* Fe$_2$Co$_3$ (space group I4/mmm, No. 139): DFT (r2SCAN) compression modulus 202 GPa
* Sr$_2$BeO$_3$ (space group C2/c, No. 15), (001) surface plane: DFT (r2SCAN) γ$_{surf}$ 0.67 J m⁻²
* orthorhombic barium disilicide (space group Pnma, No. 62): the RPA on formation and cohesion (on r2SCAN's orbitals) E$_f$ (RPA) -0.41 eV per atom, cohesive energy E$_{coh}$ from ACFDT-RPA 3.99 eV per atom; vs lab value: formation enthalpy = -140 kJ/mol (powder, Knudsen effusion vapour pressures)
* Pt$_2$CuSn (space group I4/mmm, No. 139): DFT (r2SCAN) net magnetic moment μ 0.00 μB per atom
* P (phosphorus) (space group C2/m, No. 12): hybrid DFT (HSE06) calculated direct gap E$_g$^dir 3.74 eV; vs lab value: P (black phosphorus, Cmce): band gap = 0.3 eV (bulk)
* Zr$_3$N (space group P6$_3$22, No. 182): DFT (r2SCAN) atomic volume 18.3 Å^3/atom
* defect chalcopyrite manganese gallium selenide: hybrid DFT (HSE06) ΔH$_f$ -0.83 eV per atom
* Sr$_2$YCu$_2$GaO$_7$ (space group Ima2, No. 46), (301) surface plane: DFT (r2SCAN) (remark: may be polar) γ$_{surf}$ 1.32 J m⁻²
* Fe$_3$SnC (space group Pm-3m, No. 221): DFT (PBEsol) density ρ 9.16 g/cm³, decomposition energy ΔE$_d$ (compound minus competing phases) -24 meV atom⁻¹, density of states at the Fermi energy 0.70 per eV per atom
* VMo$_2$O$_6$ (space group P4$_2$/mnm, No. 136): r2SCANh net magnetic moment μ 0.33 μB per atom
* C2Te2F6 (space group P21/c), (011) surface: r2SCAN+D4 valence band maximum below the vacuum level 6.21 eV
* GaSbO$_4$ (gallium antimonate) (space group Cmmm, No. 65): DFT (r2SCAN) shear modulus 110 GPa, Young's modulus 281 GPa
* Fe$_3$Ni$_4$Ga (space group I4/mmm, No. 139): DFT (r2SCAN) largest atomic magnetic moment 3.03 μB, magnetic polarization J 1.43 T, magnitude of the spin polarisation P at the Fermi energy 40 %, magnetic energy difference ΔE = E$_{other}$ − E$_{FM}$ (lowest-energy other order) 36 meV per magnetic atom
* HoMgNi$_2$As$_2$ (space group P-3m1, No. 164): DFT (r2SCAN) density ρ 7.91 g/cm³, decomposition energy ΔE$_d$ (compound minus competing phases) 62 meV atom⁻¹, density of states at the Fermi energy 0.49 per eV per atom
* Bi$_2$O$_2$Te (bismuth oxytelluride) (space group I4/mmm, No. 139): DFT (r2SCAN) shear modulus 35 GPa, Young's modulus 92 GPa
* CdZnGe$_2$P$_4$ (space group I-4, No. 82): hybrid DFT (HSE06) atomic volume 21.3 Å^3/atom